Al8 C3 N4 (R-3m), Mn-on-Al substitution (Mn_Al) (next to 1 C and 3 N), site fraction 1/24 by optPBE-vdW -> electronic DOS in a window of about ±0.4 eV centered on the Fermi energy 0.129 states/eV per atom, degree of spin polarisation around EF 51.63 %, largest local spin magnetic moment μ_spin 3.402 μB
Au1 Mg3 Pd1 (001) (Cmcm), slab thickness = 9.4 Å by DFT (PBEsol) -> electronic DOS in a window of about ±0.2 eV centered on the Fermi energy 0.406 states/eV per atom
CuBC4N4 (P-43m), F substituting for C, 1 in 16 by HISS (remark: doubtful: this method may have relaxed the cell to another structure than the given one) -> calculated maximum gap around the Fermi energy 2.451 eV, calculated E_LUMO − E_HOMO 2.451 eV, largest local spin magnetic moment μ_spin 0.889 μB
Pt2 Si3 (P63/mmc), Au-on-Pt substitution (Au_Pt), site fraction 1/16 by rev-vdW-DF2 (remark: doubtful: it includes the strain energy of another functional's geometry) -> substitution energy 1.65 eV
L12 MgPt3 (111), slab thickness = 4.5 Å by PET-OMat-S (machine-learned potential) -> γ_surf 1.45 J m-2
Ba2 Ga3 Sn5 (P-4m2), neutral Ba vacancy (V_Ba), 30 atoms per supercell by r2SCAN meta-GGA -> mean radial displacement of the defect's first coordination shell (positive outward) -0.037 Å, maximum host-atom displacement 0.171 Å
Fe4 La1 O12 Sr3 (Im-3m), neutral N interstitial (N_i), 40-atom cell, μi = μi(pure element) by DFT (PBEsol) -> energy of formation 5.59 eV
Ag1 Al5 Ni4 (101) (P4/mmm), slab thickness = 11.3 Å by DFT-LDA -> electronic DOS in a window of about ±0.2 eV centered on the Fermi energy 0.445 states/eV per atom
In2BiTe (Cmcm) by DFT (PBEsol) (remark: without LO-TO splitting) -> top zone-centre optical mode 136 cm-1
Y5Si3 (P63/mcm), Pb substituting for Si, 1 in 12 by r2SCAN+SOC -> electronic DOS in a window of about ±0.4 eV centered on the Fermi energy 0.564 states/eV per atom
As1 Ba2 Ge1 N1 (010) (P21/m), slab thickness = 8.4 Å by PET-MAD-S 1.6 (machine-learned potential) -> γ_surf 0.45 J m-2
Ru2Rh3Pt2 (C2/m) by r2SCAN+SOC -> atomic volume 14.1 Å3/atom
Ni3Ga2Al (P-3m1), Si substituting for Ga, 1 in 12 by r2SCAN meta-GGA -> electronic DOS in a window of about ±0.4 eV centered on the Fermi energy 0.403 states/eV per atom
Hg1 S6 Zn5 (P3m1), P-on-S substitution (P_S) (site 5 of 6), site fraction 1/24 by HSE06 hybrid DFT -> calculated maximum gap around the Fermi energy 1.774 eV, calculated E_LUMO − E_HOMO 0.000 eV
Ag4 Al8 Ca1 Si1 (P4mm) by HSE06 hybrid DFT -> electronic DOS in a window of about ±0.4 eV centered on the Fermi energy 0.230 states/eV per atom
Mn1 Sb4 Se7 (C2/m), neutral O interstitial (O_i), 36 atoms per supercell by r2SCAN+rVV10 (remark: not the ground state; doubtful: the moment doesn't fit the electron count, so bands are partly filled on this k-mesh) -> net μ_spin per cell 13.5 μB, largest local spin magnetic moment μ_spin 4.387 μB
TiCu2Al (P63/mmc) by r2SCAN meta-GGA -> atomic volume 13.9 Å3/atom [expt.: TiCu2Al (Fm-3m): volume 13.66 Å³/atom (diffraction)]
Li1 Nb1 O2 (P63/mmc), Ir-on-Li substitution (Ir_Li), x_Ir = 5.56% by HSE06 hybrid DFT -> calculated maximum gap around the Fermi energy 2.270 eV, calculated E_LUMO − E_HOMO 2.270 eV, net μ_spin per cell 2 μB, largest local spin magnetic moment μ_spin 1.465 μB
Ge1 W1 Zr1 (Pnma), neutral He interstitial (He_i), 24-atom cell, μi = μi(pure element) by DFT (PBEsol) -> energy of formation 4.09 eV
Ac2 As3 Li6 P1 (Cm) by DFT (PBEsol) (remark: doubtful) -> CBM effective mass 0.25 m_e
Hg2Zn3Se3Te2 (Cm), (010) surface, 4.2 Å film by DFT (PBEsol) -> γ_surf 0.22 J m-2
B1 Pd3 (P6322) by DFT (PBEsol) -> bulk modulus 202 GPa
Ga9 Sr1 Zn3 (P-1), neutral Ga vacancy (V_Ga) (6-fold site), 26 atoms per supercell by HSE06 hybrid DFT -> electronic DOS in a window of about ±0.4 eV centered on the Fermi energy 0.315 states/eV per atom
In1 N6 Sc2 Y3 (Cm), O-on-N substitution (O_N) (next to 2 In, 3 Sc and 1 Y), site fraction 1/12 by r2SCAN meta-GGA -> unit-cell edge length a 17.35 Å, cell length b 3.354 Å, cell length c 5.789 Å, mean dopant-site bond length (CN = 6) 2.395 Å, relative change in volume per atom -0.351 %
S2 Te3 Zn5 (100) (I-4m2), slab thickness = 4.1 Å by HSE06 hybrid DFT -> electron affinity (EA) 3.06 eV
Al2 As3 Ga5 Sb4 (Imm2), neutral antisite Al on the As sublattice (Al_As) (next to 1 Al and 3 Ga), 28-atom cell, μi = μi(pure element) by DFT-LDA (remark: doubtful: it includes the strain energy of another functional's geometry) -> energy of formation 2.11 eV
2H-NbSe2 (P63/mmc) by GFN1-xTB (tight binding) (remark: doubtful: it relaxed to a cell whose proportions differ from the given one's by over 8%) -> electronic DOS in a window of about ±0.4 eV centered on the Fermi energy 1.122 states/eV per atom
Ca1 Ni1 Rh1 Si2 (100) (I-4m2), slab thickness = 5.9 Å by HSE06 hybrid DFT -> calculated energy gap 0.00 eV
Cd5 S2 Se1 Te2 (010) (Cm), slab thickness = 8.7 Å by r2SCAN+SOC (remark: doubtful: it includes the strain energy of another functional's geometry) -> γ_surf 0.32 J m-2
Ti2Mn3Si (P63/mmc), (10-10) surface, 8.2 Å film by r2SCAN meta-GGA (remark: doubtful) -> magnetic moment 0.90 μ_B/atom
Au1 Sn1 Zr6 (Pm-3) by r2SCAN-L -> electronic DOS in a window of about ±0.4 eV centered on the Fermi energy 0.875 states/eV per atom
TiNb2Cu (P4mm) by r2SCAN+rVV10 -> electronic DOS in a window of about ±0.2 eV centered on the Fermi energy 0.892 states/eV per atom, Fermi velocity averaged over the Fermi surface 3.602 10⁵ m/s